{"compound": "Ag5BiO5", "space_group": "C2/m, #12", "method": "MACE-MPA-0 (machine-learned potential)", "compression modulus [GPa]": 53}
{"compound": "HfSnPt2S8", "space_group": "P2/m, #10", "system": "on the lattice of HfSnPt2Se8", "method": "r2SCAN+rVV10", "nearest-neighbor distance averaged over all atoms [angstrom]": 2.463, "⟨d⟩ from the S site to its 3 NNs [angstrom]": 2.519}
{"compound": "NbPtAg3Pd", "space_group": "P1", "method": "LAK", "N(E) within ~0.4 eV of E_F [states/eV per atom]": 0.570}
{"compound": "hcp Ru", "space_group": "P63/mmc", "system": "-1.6% biaxial strain in the (0001) plane", "method": "MS-PBEl", "remark": "doubtful", "energy relative to the unstrained structure [meV/atom]": 16.93}
{"compound": "Ag6TaNbS8", "space_group": "P-4m2, #115", "method": "MACE-MPA-0 (machine-learned potential)", "cell volume per atom [Å³/atom]": 29.3}
{"compound": "Pb2SnTiO6", "space_group": "P4/mmm, #123", "method": "HSE06", "theoretical smallest direct gap [eV]": 3.054, "median photon energy of the optical transitions [eV]": 7.205}
{"compound": "Zr3HfSe2Te6", "space_group": "P2/m, #10", "method": "r2SCAN+rVV10", "⟨d⟩ from the Hf site to its 6 NNs [angstrom]": 2.883}
{"compound": "Ag2BiSbSe4", "space_group": "Cmme, #67", "method": "LDA", "remark": "doubtful: it includes the strain energy of another functional's geometry", "formation energy from the elements [eV/atom]": -0.17}
{"compound": "YRu2Hg3", "space_group": "P6/mmm", "system": "on the lattice of YRu2Zn3", "method": "WC", "net magnetic moment μ [μ_B/atom]": 0.00}
{"compound": "CH2ClI", "space_group": "Pna21, #33", "method": "r2SCAN+D3(BJ)", "cell volume per atom [Å³/atom]": 19.8, "measured": "volume 20.71 Å³/atom (180 K, diffraction)"}
{"compound": "TaV2", "space_group": "Cmmm, #65", "method": "r2SCAN", "N(E) within ~0.2 eV of E_F [states/eV per atom]": 1.514}
{"compound": "GaNbF8", "space_group": "Cmmm, #65", "method": "r2SCAN+D3(BJ)", "remark": "doubtful", "direction-averaged hole mass m_h (harmonic mean) [m_0]": 4.096}